{"compound": "tetragonal Y3Co2Zn", "space_group": "P4/mmm, No. 123", "method": "r²SCAN", "lowest q = 0 optical phonon frequency ν_opt (minus sign if imaginary) [cm⁻¹]": 74.93}
{"compound": "monoclinic K2NaH3F6", "space_group": "C2/m, No. 12", "method": "r²SCAN+D4", "orientationally averaged electronic relative permittivity εr,∞": 1.697, "directionally averaged long-wavelength refractive index": 1.303}
{"compound": "PtAg3", "space_group": "Pm-3m", "system": "-1% uniaxial strain along [001]", "method": "GGA-PBEsol", "volume [A^3/atom]": 16.1}
{"compound": "KRbBi2S4", "space_group": "C2", "method": "PET-OMAD-S (machine-learned potential)", "bulk modulus K [GPa]": 18}
{"compound": "Zr2Rh3Si", "space_group": "R-3m", "method": "GGA-PBEsol", "density of states N(E) averaged over approximately EF ± 0.2 eV [states/eV per atom]": 0.648, "arithmetic mean of the Voigt and Reuss shear moduli [GPa]": 89.46, "VRH Young's modulus [GPa]": 235.1, "second-order elastic constant C11 [GPa]": 373.6, "second-order elastic constant C12 [GPa]": 121.3, "second-order elastic constant C13 [GPa]": 136.8}
{"compound": "hexagonal BaSr3Ga4Si4", "space_group": "P-6m2, No. 187", "method": "PET-OMAD-S (machine-learned potential)", "E_f [eV per atom]": -0.49}
{"compound": "hexagonal Ta4ZnGeC2", "space_group": "P-6m2, No. 187", "method": "PET-OMAD-S (machine-learned potential)", "remark": "without LO-TO splitting", "highest optical phonon frequency at Γ [cm⁻¹]": 670}
{"compound": "monoclinic RbKAs2F8", "space_group": "C2, No. 5", "method": "GGA-PBEsol", "remark": "doubtful", "unit-cell parameter c [Å]": 7.923}
{"compound": "rhombohedral ScIn2AlN4", "space_group": "R-3m, No. 166", "system": "under biaxial strain of +3.6% in the (0001) plane, other dimensions fixed", "method": "GGA-PBEsol", "average nearest-neighbor distance ⟨dNN⟩ [Å]": 2.256, "smallest first-neighbour distance of scandium [Å]": 2.264, "maximum distance from Sc to its first-shell neighbors [Å]": 2.264}
{"compound": "tetragonal LiAlSe2", "space_group": "P-4m2, No. 115", "method": "vdW-DF-C09", "volume [A^3/atom]": 22.9}
{"compound": "HfMoS2Te2", "space_group": "P3m1", "method": "DFT-LDA", "volume [A^3/atom]": 22.1}
{"compound": "rhombohedral Ba2AuCu", "space_group": "R3m, No. 160", "system": "uniaxial [1-100] strain of -1.2%", "method": "r²SCAN+SOC", "density of states N(E) averaged over approximately EF ± 0.2 eV [states/eV per atom]": 0.667, "average Fermi velocity [10⁵ m/s]": 3.379}
{"compound": "tetragonal ScAuAg", "space_group": "I4mm, No. 107", "system": "uniaxial [110] strain of -2%", "method": "HSE", "remark": "without LO-TO splitting", "highest optical phonon frequency at Γ [cm⁻¹]": 219}
{"compound": "rhombohedral KBiTe2", "space_group": "R3m, No. 160", "method": "r²SCAN", "remark": "without LO-TO splitting", "highest optical phonon frequency at Γ [cm⁻¹]": 132}
{"compound": "orthorhombic Ga3Al2P3Sb2", "space_group": "Imm2, No. 44", "method": "DFT-LDA", "remark": "doubtful: it includes the strain energy of another functional's geometry", "E_f [eV per atom]": -0.30}
{"compound": "orthorhombic Ca2Pt5AuAl4", "space_group": "Cmmm, No. 65", "system": "uniaxial [001] strain of +1.5%", "method": "r²SCAN", "remark": "without LO-TO splitting", "highest optical phonon frequency at Γ [cm⁻¹]": 405}
{"compound": "triclinic CuHg2GaSeS3", "space_group": "P1, No. 1", "method": "PET-OMAD-S (machine-learned potential)", "bulk modulus K [GPa]": 65}
{"compound": "Fe4PtNi", "space_group": "Cmmm", "method": "r²SCAN", "calculated Eg [eV]": 0.00}
{"compound": "tetragonal Ni5GeAs", "space_group": "P4/mmm, No. 123", "method": "SevenNet-l3i5 (machine-learned potential)", "E_f [eV per atom]": -0.27}
{"compound": "orthorhombic ScBa2TaO6", "space_group": "Amm2, No. 38", "method": "HSE", "calculated Eg^dir [eV]": 2.997, "experiment": "ScBa2TaO6 (Fm-3m): band gap = 4.66 eV (powder, diffuse reflectance)"}
{"compound": "hexagonal CsBr", "space_group": "P63/mmc, No. 194", "system": "lattice fixed to that of CsI", "method": "DD-PBE0", "calculated Eg^dir [eV]": 7.193, "experiment": "unstrained CsBr (Pm-3m): band gap = 7.3 eV"}
{"compound": "cubic K2TiTeO6", "space_group": "Fm-3m, No. 225", "system": "lattice fixed to that of K2HfTeO6", "method": "GGA-PBEsol", "calculated Eg^dir [eV]": 0.918}
{"compound": "orthorhombic YScGe2", "space_group": "Amm2, No. 38", "method": "HSE", "lowest q = 0 optical phonon frequency ν_opt (minus sign if imaginary) [cm⁻¹]": 114.2}
{"compound": "tetragonal Ba2Fe2OSe2F2", "space_group": "I4/mmm, No. 139", "method": "GGA-PBEsol", "lowest q = 0 optical phonon frequency ν_opt (minus sign if imaginary) [cm⁻¹]": 65.68}
{"compound": "tetragonal TaPt2Ag", "space_group": "I4/mmm, No. 139", "method": "r²SCAN", "density of states N(E) averaged over approximately EF ± 0.2 eV [states/eV per atom]": 0.459, "average Fermi velocity [10⁵ m/s]": 2.749, "unscreened plasma energy averaged over polarisation directions [eV]": 2.640, "free-carrier plasma energy in the ab plane [eV]": 2.657, "c-axis Drude plasma frequency [eV]": 2.607, "bulk resistivity × MFP, directional mean [10⁻¹⁶ Ω m²]": 27.96}
{"compound": "Hf2CS MAX phase", "space_group": "P63/mmc, No. 194", "method": "GGA-PBEsol", "electron-phonon resistivity at 300 K [μΩ·cm]": 11.9}
{"compound": "Ba2AlNbO6", "space_group": "Fm-3m", "method": "r²SCAN", "remark": "doubtful", "orientationally averaged effective hole mass (harmonic average) [mₑ]": 1.231}
{"compound": "rhombohedral CaPd2Sn", "space_group": "R-3m, No. 166", "system": "uniaxial [1-100] strain of +3%", "method": "PET-OMat-S (machine-learned potential)", "remark": "without LO-TO splitting", "highest optical phonon frequency at Γ [cm⁻¹]": 215}
{"compound": "rhombohedral NbZrCN", "space_group": "R3m, No. 160", "system": "lattice fixed to that of VZrCN", "method": "HSE", "calculated Eg [eV]": 0.00}
{"compound": "tetragonal HfPt8", "space_group": "I4/mmm, No. 139", "method": "GGA-PBEsol", "bulk modulus K [GPa]": 271}
{"compound": "rhombohedral In2Al5Sb7", "space_group": "R3m, No. 160", "method": "GGA-PBEsol", "lowest q = 0 optical phonon frequency ν_opt (minus sign if imaginary) [cm⁻¹]": 23.39}
{"compound": "CaIn2Bi", "space_group": "C2/m", "method": "r²SCAN+SOC", "volume [A^3/atom]": 28.2}